DFT results

cubic O₃Y₂ by HSE06 => Debye temperature 497 K [experiment: Debye temperature = 465 K (cubic, single crystal)]
Tl (P63/mmc) by HSE06 => Debye temperature 92.3 K [experiment: Debye temperature = 78.5 K (α, A3)]
tetragonal TlSe (I4/mcm) by r2SCANh => Debye temperature 139 K [experiment: Debye temperature = 180 K (tetragonal)]
AsGa by r2SCAN0 => Debye temperature 365 K [experiment: Debye temperature = 345 K (calorimetric, low-temperature T^3 limit of the heat capacity)]
tetragonal γ-AlLiO₂ by r2SCANh => Debye temperature 697 K [experiment: AlLiO2 (phase not stated): Debye temperature = 676 K (calorimetric, low-temperature heat capacity)]
orthorhombic GaNdO₃ (Pnma, orthorhombic) by PBE0 => Debye temperature 508 K [experiment: Debye temperature = 514.2 K (77 K, from elastic constants, ultrasonic elastic constants)]
rhombohedral B₄C (R3̄m, rhombohedral) by B3LYP => Debye temperature 1500 K [experiment: Debye temperature = 1480 K (polycrystal, from elastic constants, ultrasonic pulse-echo overlap)]
rhombohedral PtTe (R3̄m, rhombohedral) by r2SCAN0 => Debye temperature 183 K
skutterudite CoSb₃ by HSE06+D3 => Debye temperature 361 K [experiment: Debye temperature = 319 K (skutterudite, 298 K, from elastic constants, 95% dense)]
alpha-CuInSe₂ by r2SCANh => Debye temperature 237 K [experiment: Debye temperature = 221.9 K (chalcopyrite)]
rock-salt ClLi by r2SCANh => Debye temperature 435 K [experiment: Debye temperature = 422 K (calorimetric, low-temperature limit)]
β-Mg₂Si by B3LYP => Debye temperature 586 K [experiment: Debye temperature = 570 K (from elastic constants, resonant ultrasound)]
AlB2-type B₂Mn (P6/mmm, hexagonal) by r2SCANh => Debye temperature 910 K [experiment: Debye temperature = 630 K (calorimetric, low-temperature heat capacity)]
GaP by HSEsol => Debye temperature 455 K [experiment: Debye temperature = 460 K (zincblende, 0 K)]
rhombohedral Ni₃O₆Te (R3, rhombohedral) by r2SCANh => Debye temperature 571 K
rutile-type F₂Mn by r2SCANh => Debye temperature 396 K [experiment: Debye temperature = 367 K (rutile, from elastic constants)]